DFT results

* trigonal CoTiS₂ (space group #164): DFT (r2SCAN) cell volume per atom 16 Å^3/atom
* trigonal Pt₂Tl₂Ga (space group #164): DFT (r2SCAN) cell volume per atom 22 Å^3/atom
* rhombohedral LiBa₂Ir₃ (space group #166): DFT (PBE) cell volume per atom 21 Å^3/atom
* orthorhombic BaDy₂NiO₅ (space group #71): DFT (r2SCAN) cell volume per atom 14 Å^3/atom [experiment: volume 13.75 Å³/atom (diffraction)]
* tetragonal Mo₂CuAl₅ (space group #134): DFT (r2SCAN) cell volume per atom 14 Å^3/atom
* LiPd (space group P-6m2): DFT (PBE) cell volume per atom 14 Å^3/atom [experiment: volume 13.85 Å³/atom (diffraction)]
* orthorhombic La₂Al₁₂H (space group #38), spin-restricted: DFT (r2SCAN) cell volume per atom 19 Å^3/atom
* NaC2O2 (space group P21/c): DFT (r2SCAN) cell volume per atom 12 Å^3/atom
* monoclinic Ba₃Ir₂Ga (space group #8): DFT (r2SCAN) cell volume per atom 37 Å^3/atom
* monoclinic LuInI₄ (space group #13): DFT (r2SCAN) cell volume per atom 45 Å^3/atom
* orthorhombic ThOsSi (space group #62): DFT (r2SCAN) cell volume per atom 19 Å^3/atom
* tetragonal LaRuGe (space group #129): DFT (r2SCAN) cell volume per atom 22 Å^3/atom
* LaIr2Ga2 (space group P4/nmm): DFT (PBE) cell volume per atom 19 Å^3/atom
* orthorhombic TlMgCl₃ (space group #62): r2SCAN+rVV10 cell volume per atom 24 Å^3/atom
* hexagonal Ba₃(BO₃)P (space group #194): DFT (r2SCAN) cell volume per atom 22 Å^3/atom [experiment: volume 22.13 Å³/atom (diffraction)]
* tetragonal DyNiOsSi₂ (space group #129): DFT (r2SCAN) cell volume per atom 16 Å^3/atom